Formula & Symmetry & System & Method & Remark & Result & experiment \\
\hline
monoclinic NbNCl$_2$ & C2/m & - & r²SCAN+rVV10 & - & B$_0$ 27 GPa & - \\
monoclinic NdY$_3$S$_6$ (neodymium yttrium sulfide) & P2$_1$/m & - & r²SCAN+rVV10 & - & average volume per atom 21.9 Å³/atom & - \\
MnV2Se3 & P63/mmc & - & HSE06 & - & theoretical band gap 2.64 eV & - \\
orthorhombic YHfTaO$_6$ (yttrium hafnium tantalum oxide) & Pna2$_1$ & (210)-oriented surface, against: SiC & band alignment (HSE06, as a correction to r²SCAN) & about 0.8 eV less on a face of like energy & conduction-band discontinuity ΔE$_C$ relative to cubic SiC at the HSE06 level 2.97 eV & - \\
Ga23Sn2As11P12 & P3m1 & - & HSE06 & - & formation energy per atom -0.41 eV atom⁻¹ & - \\
Si2O3S & C2/m & scheme: MBD-FI, parts: layers & HSE06+TS (on r²SCAN+rVV10's structures) & - & HSE06 exfoliation energy E$_{exf}$ with TS dispersion correction 8.5 meV/Å^2 & - \\
tetragonal Rh$_2$ZnTe (rhodium zinc telluride) & I4/mmm & - & r²SCAN & - & average volume per atom 19.2 Å³/atom & - \\
rhombohedral Lu$_3$As$_5$O$_{12}$ & R3 & - & r²SCAN & - & average volume per atom 14.2 Å³/atom & - \\
rocksalt SnTe & - & - & r²SCAN & - & average volume per atom 32.3 Å³/atom & volume 31.11 Å³/atom (diffraction) \\
Cu3MoO4 & P-1 & - & r²SCAN+U & - & B$_0$ 96 GPa & - \\
monoclinic Li$_2$B$_6$O$_9$F$_2$ & Cc & - & r²SCAN & - & formation energy per atom -2.68 eV atom⁻¹ & - \\
rhombohedral MgCoMnGeO$_6$ & R3 & - & HSE06 & - & theoretical minimum direct band gap 3.40 eV; crystal density 5.26 g/cc; energy above the convex hull of competing phases 21 meV atom⁻¹ & - \\
orthorhombic Cs$_2$AgVS$_4$ (cesium silver vanadium sulfide) & Fddd & (013)-oriented surface & r²SCAN+rVV10 & perhaps lowered by a distortion & surface energy γ 0.25 J/m^2 & - \\
Ni8Zn3Ga3Sn10 & R3m & - & r²SCAN & - & shear modulus G 42 GPa; Young's modulus 112 GPa & - \\
orthorhombic intermetallic MgPd & Pnma & - & LDA & - & theoretical band gap 0.00 eV & - \\
trigonal ScInAl$_2$O$_6$ (scandium indium aluminum oxide) & P-3m1 & - & a fit to the RPA's screening (on r²SCAN's bands) & - & inverse screening length 1.46 Å⁻¹ & - \\
Y2CICl & P321 & - & r²SCAN+rVV10 & - & sliding energy barrier 0.22 meV/Å^2; interlayer slip barrier (harder-to-shear interface if there are two) 0.24 meV/Å^2 & - \\
trigonal Sc$_{22}$Hf$_{16}$N$_{39}$ (scandium hafnium nitride) & P3m1 & - & r²SCAN+rVV10 & - & average volume per atom 11.4 Å³/atom & - \\
orthorhombic ScGaS$_3$ (scandium gallium sulfide) & Cmc2$_1$ & - & r²SCAN & - & average volume per atom 22.5 Å³/atom & - \\
tetragonal LaCoN (lanthanum cobalt nitride) & P4$_2$/mmc & - & r²SCAN & - & largest local moment 1.41 μ_B; saturation magnetisation μ_0M_s 0.00 T; absolute value of the spin polarization at E$_F$ 0.00 %; ferromagnetic stabilization energy relative to the lowest competing magnetic order -8 meV per magnetic atom & - \\
tetragonal intermetallic MnGaAl$_2$ & I4/mmm & - & r²SCAN, from the Fermi surface & - & ⟨ω$_p$⟩ 4.14 eV & - \\
orthorhombic BaSc$_7$As$_4$S$_4$ & Pmmm & - & r²SCAN & - & average volume per atom 20.8 Å³/atom & - \\
triclinic CrTi$_{23}$O$_{48}$ (chromium titanium oxide) & P1 & - & r²SCAN+U & - & formation energy per atom -3.23 eV atom⁻¹ & - \\
hexagonal Pt$_2$SbTe & P-6m2 & (10-11)-oriented surface & learned potential, on a structure that it relaxed and DFT didn't & - & E$_{ads}$(H) from an ML potential on its own relaxed geometry without DFT relaxation 0.08 eV & - \\